Simulation summary

Cu3Co (space group Cmmm), biaxially strained by +3% in the (001) plane, cell otherwise fixed / PBE (remark: doubtful: the average over energy may be far from the value at the Fermi level itself, and can even change the other way) / density of states N(E) averaged over approximately EF ± 0.2 eV 0.732 states/eV per atom / spin polarization around the Fermi energy -52.58 %
Ag2Na (space group Fd-3m) / PBE / density of states N(E) averaged over approximately EF ± 0.2 eV 0.291 states/eV per atom
CuZnO2 (space group P4mm) / LDA / density of states N(E) averaged over approximately EF ± 0.2 eV 0.233 states/eV per atom / Fermi velocity averaged over the Fermi surface 5.201 10⁵ m/s
LaMnSi2 (space group Cmcm), -3% biaxial strain in the (100) plane / SCAN / density of states N(E) averaged over approximately EF ± 0.2 eV 0.292 states/eV per atom / spin polarization around the Fermi energy -18.40 % / largest atomic spin magnetic moment 2.145 Bohr magnetons; vs experiment: unstrained LaMnSi2 (TbFeSi2 type, Cmcm): ordered moment = 2.07 μB (for Mn, neutron diffraction)
HfSeTe (space group P-6m2), (0001) in-plane biaxial strain of -0.5% / LDA (remark: doubtful) / density of states N(E) averaged over approximately EF ± 0.2 eV 0.368 states/eV per atom
BaIn4Si3 (space group P4/mmm), +2.4% uniaxial strain along [100] / PBE / density of states N(E) averaged over approximately EF ± 0.2 eV 0.487 states/eV per atom / ΔE vs. the undeformed cell 0.638 meV atom⁻¹ / uniaxial stress (tension positive) 0.264 GPa
Bi2Pd (space group I4/mmm), +2.4% biaxial strain in the (001) plane / PBE+D3(BJ) / density of states N(E) averaged over approximately EF ± 0.2 eV 0.387 states/eV per atom / Fermi velocity averaged over the Fermi surface 8.719 10⁵ m/s / ΔE vs. the undeformed cell 8.921 meV atom⁻¹ / average of the two in-plane principal stresses (tension taken as positive) 2.461 GPa
Cu3Rh (space group Cmmm), (001) in-plane biaxial strain of +0.75% / LDA / density of states N(E) averaged over approximately EF ± 0.2 eV 0.725 states/eV per atom / Fermi velocity averaged over the Fermi surface 3.882 10⁵ m/s
SbNiO3 (space group P4mm) / PBE / density of states N(E) averaged over approximately EF ± 0.2 eV 0.410 states/eV per atom
Rh (space group Fm-3m) / LDA / density of states N(E) averaged over approximately EF ± 0.2 eV 1.223 states/eV per atom / Fermi velocity averaged over the Fermi surface 6.407 10⁵ m/s / G_VRH 184.0 GPa / Hill Young's modulus EH 462.8 GPa / C11 503.2 GPa / C12 226.2 GPa; vs experiment: shear modulus = 154.2 GPa, Young's modulus = 379 GPa (293 K, low reliability), C11 = 413 GPa (single crystal), C12 = 194 GPa (fcc, 300 K)
hexagonal FeMnP / PBEsol / density of states N(E) averaged over approximately EF ± 0.2 eV 0.661 states/eV per atom / spin polarization around the Fermi energy -45.79 % / largest atomic spin magnetic moment 2.780 Bohr magnetons; vs experiment: FeMnP (Pnma): ordered moment = 2.6 μB (for Mn)
WTaGe2Si2 (space group P4mm) / PBE / density of states N(E) averaged over approximately EF ± 0.2 eV 0.236 states/eV per atom